Al1 Ga2 P3 (space group #44) | GGA-PBE | V/N 20.9 Å3/atom
Nb1 O6 Rb2 Ta1 (space group #6) | MACE-MPA-0 (machine-learned potential) (remark: doubtful: it relaxed to a cell whose proportions differ from the given one's by over 8%; without LO-TO splitting) | highest optical phonon frequency at Γ 840 cm⁻¹
Mg3Sb2P4 (space group P-43m), +2.4% biaxial strain in the (001) plane | r2SCAN meta-GGA | V/N 26.0 Å3/atom
Heusler MnNi2Ge (space group Fm-3m), at 10 GPa | DFT-LDA | magnetization M 0.89 μB per atom
Sm1 Te1 (space group #194), optimized from the NiAs prototype | PET-OMat-S (machine-learned potential) | formation energy -1.39 eV atom⁻¹
Co5 Ir1 Mo1 W1 (space group #38) | r2SCAN meta-GGA | crystal density 13.20 g/cc | mean nearest-neighbour (NN) spacing 2.512 Å | a-axis lattice constant 4.173 Å | unit cell dimension b 5.193 Å | unit cell dimension c 8.898 Å | average nearest-neighbor distance at the 12-coordinate Co site 2.569 Å
Hf2 N7 Zr5 (space group #12), +2.4% isotropic strain within the (010) plane | GGA-PBEsol | distance from nitrogen to the furthest atom in its first coordination sphere 2.365 Å | strain perpendicular to the (010) plane -1.658 %
Ag2 Al1 Cu1 (space group #123), under an applied pressure of 16 GPa | GGA-PBEsol | V/N 13.5 Å3/atom
O4 Si1 Sn1 (space group #20) | SevenNet-l3i5 (machine-learned potential) | formation energy -2.04 eV atom⁻¹
MnCo3 (space group C2/m) | PET-OMat-S (machine-learned potential) | V/N 10.9 Å3/atom
Ge1 Ir1 Pt1 Si1 (space group #31), uniaxial strain ∥ [010]: +2% | LDA+SOC | mean density of states in a window of roughly ±0.2 eV centred on E<sub>F</sub> 0.197 states/eV per atom
Ba2 Cl2 N2 Si1 (space group #12) | GGA-PBE | crystal density 3.555 g/cc | mean nearest-neighbour (NN) spacing 2.385 Å | a-axis lattice constant 11.09 Å | unit cell dimension b 4.519 Å | unit cell dimension c 7.638 Å | β (conventional cell) 101.4 deg
Al3 N2 W1 (space group #44) | r2SCAN meta-GGA | V/N 11.3 Å3/atom
Sn1 Te1, nanosheet, uniaxial strain ε<sub>yy</sub> = -1.5%, y in-plane and ⊥ shortest lattice vector | GGA-PBEsol (remark: doubtful: the k-points may have missed a band edge, or a crossing of bands) | electron affinity χ 3.48 eV
Be1 O1 (space group #216) | PW91 | theoretical lowest direct bandgap 7.544 eV; vs experiment: Be1 O1 (P63mc): band gap = 10.6 eV
Ru2P (space group Fm-3m) | GGA-PBE | V/N 14.2 Å3/atom; vs experiment: Ru2P (Pnma): volume = 13.09 Å³/atom (diffraction)
PX-phase PbTiO<sub>3</sub> | GGA-PBEsol | V/N 14.5 Å3/atom; vs experiment: volume = 14.65 Å³/atom (293 K, diffraction)
CdGePSb (space group R3m) | RPBE | V/N 29.8 Å3/atom
Mg1 O1 (space group #36) | PET-OMat-S (machine-learned potential) | V/N 12.2 Å3/atom; vs experiment: Mg1 O1 (Fm-3m): volume = 9.33 Å³/atom (298 K, diffraction)
Mg6 S5 Se1 (space group #156), -1% isotropic strain within the (10-10) plane | SCAN | theoretical lowest direct bandgap 3.432 eV
C (space group Fd-3m), -3% biaxial strain in the (001) plane | MACE-MPA-0 (machine-learned potential) | V/N 5.5 Å3/atom; vs experiment: unstrained C (Fd-3m): volume = 5.67 Å³/atom (323 K, diffraction)
As1 Fe1 (space group #62), lattice fixed to that of FeP | GGA-PBE | magnetization M 0.00 μB per atom
As2 Co1 Si2 Zn1 (space group #160) | MACE-MPA-0 (machine-learned potential) (remark: doubtful: it relaxed to a cell whose proportions differ from the given one's by over 8%; without LO-TO splitting) | highest optical phonon frequency at Γ 256 cm⁻¹
half-Heusler NiMnSb (space group #216) | AM05 | mean density of states in a window of roughly ±0.2 eV centred on E<sub>F</sub> 0.247 states/eV per atom | Fermi velocity averaged over the Fermi surface 8.118 10⁵ m/s | degree of spin polarisation around E<sub>F</sub> 93.15 % | maximum local spin moment 3.583 Bohr magnetons; vs experiment: ordered moment = 3.85 μB (for Mn, XMCD sum rules)